Computed values

When O1-nickel dioxide (P-3m1) is calculated with PBE+D3(BJ), the volume is 10.1 A^3/atom. We ran PET-OMat-S (machine-learned potential) on lithium chloride (LiCl) (I4/mmm) and found that its volume is 17.0 A^3/atom. When LiCl (Fm-3m) is measured, the volume is 17.00 Å³/atom (diffraction). When Al5GaP3As3 (Cm) is calculated with DFT-PBEsol, the volume is 21.6 A^3/atom. We ran DFT-PBEsol on NbW (Cmmm) and found that its volume is 16.4 A^3/atom.